Calculated properties

According to DFT-HSE06, TiMo2Si2C5 (R3m, rhombohedral) has an electronic density of states near the Fermi level (within about 0.2 eV) of 0.335 states/eV per atom.

According to DFT (LDA), V2Fe (P-3m1, trigonal) has an electronic density of states near the Fermi level (within about 0.2 eV) of 0.616 states/eV per atom.

Experiment gives Mn3Pt (Pm-3m) an ordered moment of 3 μB (for Mn, give or take 0.3, at 77 K, by neutron diffraction, on a powder). At the rMS-RPBEl level, Mn3Pt (Pm-3m, cubic) shows an electronic density of states near the Fermi level (within about 0.2 eV) of 1.013 states/eV per atom, an avg. Fermi velocity vF of 3.742 10⁵ m/s, a spin polarization ratio near the Fermi energy of 6.29 % and a largest atomic spin magnetic moment of 1.079 μB.

At the DFT-r2SCAN level, nickel monogermanide (P4/nmm, tetragonal) (on the lattice of NiSi) shows an electronic density of states near the Fermi level (within about 0.2 eV) of 0.260 states/eV per atom and an avg. Fermi velocity vF of 6.769 10⁵ m/s.

According to PBEsol+D3(BJ)+SOC, Ga4NAs3 (Pmm2, orthorhombic) has an electronic density of states near the Fermi level (within about 0.2 eV) of 0.031 states/eV per atom.

According to v2-sregTM, SnSeTe (P-3m1, trigonal) (-1.5% biaxial strain in the (0001) plane) has an electronic density of states near the Fermi level (within about 0.2 eV) of 0.526 states/eV per atom.

According to WC, MoRu3Si2 (P4/mmm, tetragonal) has an electronic density of states near the Fermi level (within about 0.2 eV) of 0.403 states/eV per atom.

According to DFT-HSE06, Ba2Sr2Pd (P4/mmm, tetragonal) has an electronic density of states near the Fermi level (within about 0.2 eV) of 0.608 states/eV per atom.

At the rSCAN level, Cr3MnAl2 (P4mm) (on the lattice of Cr3MnGa2) shows an electronic density of states near the Fermi level (within about 0.2 eV) of 0.644 states/eV per atom.

According to r²SCAN+rVV10, Ti3Ir2NiAl3 (P-62m, hexagonal) (+1.5% biaxial strain in the (0001) plane) has an electronic density of states near the Fermi level (within about 0.2 eV) of 0.287 states/eV per atom, a strain energy of 7.164 meV atom⁻¹ and an avg. in-plane stress (+ = tension) of 4.998 GPa.

According to DFT-PBEsol, MgNbCu4 (F-43m, cubic) has an electronic density of states near the Fermi level (within about 0.2 eV) of 0.807 states/eV per atom.

At the MS-PBEl level, alpha-titanium (P63/mmc, hexagonal) (+1% uniaxial strain along [0001]) shows an electronic density of states near the Fermi level (within about 0.2 eV) of 0.988 states/eV per atom, an avg. Fermi velocity vF of 2.982 10⁵ m/s, a strain energy of 0.661 meV atom⁻¹ and a uniaxial stress (tension positive) of 1.420 GPa.

At the DFT-HSE06 level, Sc2AuZnSi2 (P-6m2, hexagonal) (on the lattice of La2AuZnSi2) shows an electronic density of states near the Fermi level (within about 0.2 eV) of 0.462 states/eV per atom.

According to DFT (LDA), TaGe2 (P6222) has an electronic density of states near the Fermi level (within about 0.2 eV) of 0.382 states/eV per atom.

According to DFT-r2SCAN, ZnCd2 (Fm-3m, cubic) (remark: doubtful) has an electronic density of states near the Fermi level (within about 0.2 eV) of 0.337 states/eV per atom and an avg. Fermi velocity vF of 13.35 10⁵ m/s.

At the SCAN level, YTi2Rh3 (P4/mmm, tetragonal) (remark: doubtful) shows an electronic density of states near the Fermi level (within about 0.2 eV) of 0.556 states/eV per atom.

According to MS0, AuPbBi (F-43m) has an electronic density of states near the Fermi level (within about 0.2 eV) of 0.373 states/eV per atom and an avg. Fermi velocity vF of 8.296 10⁵ m/s.

According to BEEF-vdW, Pb3ZnSeTe3 (Pm, monoclinic) (on the lattice of Hg3ZnSeTe3) has an electronic density of states near the Fermi level (within about 0.2 eV) of 0.150 states/eV per atom.

At the DFT-HSE06 level, TaRu2Al3 (P4mm) shows an electronic density of states near the Fermi level (within about 0.2 eV) of 0.254 states/eV per atom.

At the WC level, D022 VNi3 (+0.8% uniaxial strain along [001]) shows an electronic density of states near the Fermi level (within about 0.2 eV) of 0.677 states/eV per atom and an avg. Fermi velocity vF of 2.712 10⁵ m/s.

At the TM level, LaAuGa6 (P4/mmm) (at 10 GPa) (remark: doubtful: the cell isn't fully relaxed) shows an electronic density of states near the Fermi level (within about 0.2 eV) of 0.238 states/eV per atom.

At the LDA+SOC level, HfTe2 (R-3m) shows an electronic density of states near the Fermi level (within about 0.2 eV) of 0.300 states/eV per atom.

According to DFT-PBEsol, AlAsTe2 (R3m, rhombohedral) (on the lattice of TlAsTe2) has an electronic density of states near the Fermi level (within about 0.2 eV) of 0.205 states/eV per atom and an avg. Fermi velocity vF of 4.874 10⁵ m/s.

At the PBEsol+D3 level, ordered In0.5Ga0.5Sb (P2/m, monoclinic) (on the lattice of InAuSb2) shows an electronic density of states near the Fermi level (within about 0.2 eV) of 0.547 states/eV per atom.